Calculations on a Nb substitutional on Mo (site 2 of 3) in WMo<sub>2</sub>Pt (Amm2, no. 38) (on 1 of 16 sublattice sites) with r²SCAN yield a lattice constant a of 3.992 Å, a lattice constant b of 7.881 Å, a lattice constant c of 7.924 Å, a mean distance from the doped site to its 12 nearest neighbours of 2.840 Å and a change in volume per atom of 0.482 %.

Calculations on Pt substituting for Bi (site 2 of 2) in BiTaO4 (P-1) (1 in 4) with HSE yield a lattice constant a of 5.628 Å, a lattice constant b of 7.796 Å, a lattice constant c of 7.795 Å, a mean distance from the doped site to its 7 nearest neighbours of 2.438 Å and a change in volume per atom of 1.974 %.

With HSE, we obtain for an Al substitutional on In (site 1 of 2) in In<sub>2</sub>SnS<sub>5</sub> (P1, no. 1) (on 1 of 8 sublattice sites) a lattice constant a of 6.368 Å, a lattice constant b of 6.473 Å, a lattice constant c of 6.820 Å, a mean distance from the doped site to its 4 nearest neighbours of 2.281 Å and a change in volume per atom of -2.138 %.

Calculations on CdS (R3m, no. 160) with HSE yield a lattice constant a of 4.168 Å and a lattice constant c of 50.84 Å.

With r²SCAN, we obtain for a Ta substitutional on Sc (site 1 of 2) in Sc<sub>6</sub>SnSe<sub>5</sub> (C2/m, no. 12) (on 1 of 24 sublattice sites) a lattice constant a of 6.748 Å, a lattice constant b of 11.80 Å, a lattice constant c of 6.776 Å, a mean distance from the doped site to its 6 nearest neighbours of 2.792 Å and a change in volume per atom of -0.245 %.

With HSE, we obtain for a Ga substitutional on Ge in Sr<sub>2</sub>GeO<sub>4</sub> (P2<sub>1</sub>/c, no. 14) (on 1 of 4 sublattice sites) a lattice constant a of 5.860 Å, a lattice constant b of 7.260 Å, a lattice constant c of 11.19 Å, a mean distance from the doped site to its 4 nearest neighbours of 1.847 Å and a change in volume per atom of 1.093 %.

Calculations on cotunnite-type CaH2 (Pnma) with r²SCAN yield a lattice constant a of 5.899 Å, a lattice constant b of 3.561 Å and a lattice constant c of 6.776 Å. Experimentally, it has a = 5.995, b = 3.598, c = 6.806 Å (293 K, diffraction, on the paper's own axes).

With r²SCAN, we obtain for Rh substituting for Au in Nb3Au (Pm-3n) (1 in 8) a lattice constant a of 5.209 Å, a mean distance from the doped site to its 12 nearest neighbours of 2.881 Å and a change in volume per atom of -0.468 %.

Calculations on LiBrF<sub>4</sub> (I-4, no. 82) with HSE yield a lattice constant a of 6.571 Å and a lattice constant c of 4.594 Å.

Calculations on TiMo2TaS8 (P-6m2) with rVV10 yield a lattice constant a of 3.289 Å and a lattice constant c of 24.58 Å.

With r²SCAN, we obtain for an In substitutional on Ag (site 1 of 3) in Ag<sub>5</sub>Cu<sub>2</sub> (R-3m, no. 166) (on 1 of 20 sublattice sites) a lattice constant a of 2.844 Å, a lattice constant c of 47.67 Å, a mean distance from the doped site to its 12 nearest neighbours of 2.907 Å and a change in volume per atom of 0.974 %.

With r²SCAN, we obtain for RhPdCu<sub>6</sub> (P4/mmm, no. 123) a lattice constant a of 3.651 Å and a lattice constant c of 7.360 Å.

With r²SCAN, we obtain for Ag substituting for Rh (9-fold site) in ZrRhSn (P-62c) (1 in 12) a lattice constant a of 7.347 Å, a lattice constant c of 7.382 Å, a mean distance from the doped site to its 9 nearest neighbours of 2.848 Å and a change in volume per atom of 0.998 %.

Calculations on Ga substituting for Zn in ZnSiO3 (Pnc2) (1 in 8) with GGA-PBEsol yield a lattice constant a of 4.997 Å, a lattice constant b of 7.221 Å, a lattice constant c of 4.872 Å, a mean distance from the doped site to its 6 nearest neighbours of 2.161 Å and a change in volume per atom of 1.261 %.

Calculations on an Al substitutional on Ge in Zr<sub>5</sub>SnGe<sub>2</sub> (Fmmm, no. 69) (on 1 of 8 sublattice sites) with r²SCAN yield a lattice constant a of 10.25 Å, a lattice constant b of 10.22 Å, a lattice constant c of 12.72 Å, a mean distance from the doped site to its 9 nearest neighbours of 2.838 Å and a change in volume per atom of 0.276 %.

With r²SCAN, we obtain for Co<sub>2</sub>NiCuAl<sub>4</sub> (Pmm2, no. 25) a lattice constant a of 2.826 Å, a lattice constant b of 4.070 Å and a lattice constant c of 8.179 Å.